Simulation summary

PBEsol predicts that Al1 C1 N2 Ti4 in P-6m2 has an average volume per atom of 11.3 A^3/atom. optB88-vdW predicts that chalcopyrite AuInTe2 has an enthalpy of formation of -0.23 eV atom⁻¹. HSE06+D3 predicts that Br4 C1 in I-42m (under 3 GPa pressure) has a ΔV/V of -24.60 %. PBEsol predicts that Cs2HI in P4/mbm (+1% biaxial strain in the (001) plane) has a me* of 0.60 m0. SCAN predicts that Hf1 Sn1 Ta1 Te6 in P3m1 (remark: doubtful: it includes the strain energy of another functional's geometry) has an enthalpy of formation of -0.36 eV atom⁻¹. PET-MAD-S 1.6 (machine-learned potential) gives Pd7 Ta1 in Fm-3m an average volume per atom of 15.2 A^3/atom. rVV10 gives C11H17NO3 in P1 (uniaxial strain ∥ [001]: -0.75%) an average volume per atom of 8.3 A^3/atom. In experiments on unstrained C11H17NO3 (P1), the volume is 8.79 Å³/atom (150 K, diffraction). TPSS predicts that ordered In0.5Al0.5Sb0.5As0.5 in Pmm2 has an average volume per atom of 29.2 A^3/atom. r²SCAN gives Rh1 Te1 V1 in F-43m an average volume per atom of 19.4 A^3/atom. GAM predicts that CaIrAlO6 in P-31c has a softest optical mode frequency at q = 0 (negative if unstable) of 67.21 cm⁻¹. LDA gives S2 Se4 W3 in P3m1 (remark: doubtful) a mh* (harmonic average over directions) of 0.939 m0. HSE06 gives Pb3Hg5S8 in P3m1 a computed band gap of 0.91 eV. GW (G0W0@HSE06) gives chalcopyrite AgGaS2 in I-42d (under biaxial strain of +1.6% in the (100) plane) a computed band gap of 2.53 eV. As measured, unstrained AgGaS2 (I-42d) has a band gap of 2.62 eV (298 K). HSE06 predicts that Sb1 Sn3 in I-42d has a computed band gap of 0.00 eV. HSE06 gives Fe1 Pt1 Si1 in P6_3/mmc (remark: doubtful) an enthalpy of formation of -0.48 eV atom⁻¹. PBEsol gives F5 Ga1 Pb1 in C2/c a me* of 0.57 m0.